First-principles data

Be4UO7 (space group F-43m) (temperature: 300) was studied in Boltzmann equation in PET-OMat, on a structure that the potential relaxed and DFT didn't, where its share of the lattice thermal conductivity that is tunnelling between modes at 300 K by the Boltzmann equation in a learned potential equals 2 %, its share of the heat-carrying phonons' scattering that is by four-phonon collisions at 300 K by the Boltzmann equation in a learned potential equals 3 % and its free path beyond which half of the heat is carried at 300 K by the Boltzmann equation in a learned potential equals 102.8 nm. Y3Sc2Ga3O12 (space group Ia-3d) was studied in r2SCAN (remark: without LO-TO splitting), where its top optical phonon equals 739 cm⁻¹. ordered Mg$_{0.5}$Cd$_{0.5}$SnP$_{2}$ (space group I$\bar{4}$2m, tetragonal) was studied in r2SCAN, where its energy of formation equals -0.28 eV per atom. Cs$_{6}$InPb$_{8}$ (space group R$\bar{3}$, rhombohedral) was studied in r²SCAN+rVV10, where its density equals 6.03 g/cm³, its energy above competing phases equals 63 meV/atom, its cohesive energy equals 2.44 eV/atom and its states at Fermi level equals 0.48 per eV per atom. K$_{6}$PtTe$_{2}$ (space group Fm$\bar{3}$m, cubic) was studied in r²SCAN with spin-orbit coupling, where its spin splitting at the valence edge in r2SCAN equals 0.000 meV, its Rashba coefficient of the valence edge in r2SCAN equals 0.00 eV Å, its spin splitting at the conduction edge in r2SCAN equals 0.000 meV, its Rashba coefficient of the conduction edge in r2SCAN equals 0.00 eV Å and its valley splitting of the valence edge in r2SCAN equals 0.000 meV. Within PBEsol, BaHoFe$_{2}$O$_{5}$ (space group P4/mmm, tetragonal) is found to have a volume of 12.2 Å³ per atom. Experiment gives it a volume of 12.95 Å³/atom (diffraction). Within HSE06, BaPdS2 (space group Cmcm) is found to have a calculated band gap of 1.20 eV. BaNiN (space group P42/mmc) was studied in r2SCAN, where its volume equals 18.5 Å³ per atom. When BaNiN (Pnma) is measured, the volume is 19.89 Å³/atom (diffraction).